Computed values

Crystal & Symmetry & System & Theory & Result & expt. \\
\hline
tetragonal lanthanum thorium copper arsenide (LaTh2CuAs4) & I-42d, no. 122 & (110) surface & DFT (r2SCAN) & γ_surf 1.1 J/m² & - \\
rhombohedral potassium phosphide (KP3) & R3, no. 146 & - & hybrid DFT (HSE06) & calculated E_gap 2.8 eV & - \\
tetragonal ordered BeSe0.8S0.2 & I-4m2, no. 119 & - & hybrid DFT (HSE06) & calculated smallest direct band-gap energy Eg,dir 3.64 eV & - \\
monoclinic NdCrOSe2 & C2/m, no. 12 & - & DFT (r2SCAN) & heat of formation -2.1 eV/atom & - \\
rhombohedral lanthanum iridium telluride (La2IrTe) & R-3m, no. 166 & (10-17) surface & DFT (r2SCAN) & γ_surf 0.7 J/m² & - \\
tetragonal intermetallic La4Al3 & I4/mmm, no. 139 & - & DFT (r2SCAN) & crystal density 5.13 g cm⁻³; decomposition energy (negative if stable) 90 meV/atom; E_coh 4.10 eV/atom; DOS(EF) 0.51 per eV per atom & - \\
rhombohedral magnesium nickel oxide (Mg15Ni14O32) & R32, no. 155 & - & r²SCAN+U & modulus of elasticity in shear 105 GPa; Young modulus 261 GPa & - \\
hexagonal W4Re3CN2 & P-6m2, no. 187 & - & Meep, on r²SCAN & wire-grid extinction ratio (ER) at λ = 365 nm 42.8 dB; TM transmittance of the wire-grid polarizer at 365 nm 62 % & - \\
YScO4H2 & R-3m & - & DFT (r2SCAN) & crystal density 3.74 g cm⁻³; decomposition energy (negative if stable) 136 meV/atom; E_coh 5.72 eV/atom & - \\
GaVO4 & C2221 & - & DD-RSH-CAM with spin-orbit coupling & calculated Eg^dir − Eg (DD-RSH-CAM) 0.15 eV & - \\
rhombohedral ordered Ta1.5Nb1.5Sn & R32, no. 155 & - & DFT (r2SCAN) & crystal density 11.82 g cm⁻³; decomposition energy (negative if stable) 7 meV/atom; E_coh 6.36 eV/atom; DOS(EF) 1.44 per eV per atom & - \\
LiInO2 & R-3m & - & hybrid DFT (HSE06) & calculated smallest direct band-gap energy Eg,dir 4.15 eV; calculated Eg (with SOC) 4.04 eV; crystal density 5.87 g cm⁻³; decomposition energy (negative if stable) 21 meV/atom & LiInO2 (I41/amd): optical gap 4.0 eV (from a Tauc plot, at an unstated temperature, by diffuse reflectance, on a powder) \\
BeBPS & Pmm2 & - & hybrid DFT (HSE06) & calculated E_gap 1.2 eV & - \\
orthorhombic K4Sr3Bi(CO3)4SF3 & Pmm2, no. 25 & - & r²SCAN with spin-orbit coupling & r2SCAN spin splitting at the valence band maximum 150 meV; linear-in-k spin-splitting parameter of the valence band edge from r²SCAN 2.01 eV Å; Rashba character of the spin texture around the valence band maximum in r²SCAN 53 %; fraction of the valence-band-edge spin texture along a single axis (r2SCAN) 100 %; overall single-axis fraction of the VBM spin texture (r2SCAN) 100 % & - \\
ScZrTc4 & F-43m & - & DFT (r2SCAN) & total magnetic moment per atom 0.0 μ_B/atom & - \\
orthorhombic BaSr4Ti8Sn3O24 & Pmm2, no. 25 & - & SCAN, at 0 K, by one route & spontaneous polarization Ps 112.5 μC/cm2 & - \\
rhombohedral barium copper oxide (Ba3Cu26O16) & R32, no. 155 & - & r²SCAN+U & heat of formation -0.9 eV/atom & - \\
rhombohedral barium lanthanum lutetium oxide (Ba3La2Lu2O9) & R3, no. 146 & temperature: 300 & Boltzmann equation in PET-MAD, on a structure that the potential relaxed and DFT didn't & phonon ⟨Γ/ω⟩ at 300 K (MLIP, BTE) 10.40 % & - \\
monoclinic P4O6Se & P2_1/c, no. 14 & - & hybrid DFT (HSE06) & calculated smallest direct band-gap energy Eg,dir 4.13 eV; calculated Eg (with SOC) 4.02 eV & - \\
ThPdSn & F-43m & - & DFT (r2SCAN) & bulk modulus K 105 GPa & - \\
rhombohedral nickel palladium oxide (NiPdO3) & R-3, no. 148 & double counting: following, bands: r2scan, kelvin: 600, wavelength: 633 & r²SCAN+DMFT at 600 K with no U on the anions, paramagnetic, at long wavelengths & long-wavelength refractive index from DMFT 3.34 & - \\
rhombohedral Sc2CO & R-3m, no. 166 & - & DFT (r2SCAN) & crystal density 4.09 g cm⁻³; E_coh 6.75 eV/atom; DOS(EF) 0.022 per eV per atom & - \\
YPt & Cmcm & - & r²SCAN, from the Fermi surface & mean free-carrier plasma frequency ωpl 5.00 eV & - \\
tetragonal AgGaSiS4 & I-4, no. 82 & - & DFT (r2SCAN) & modulus of elasticity in shear 20 GPa; Young modulus 52 GPa & - \\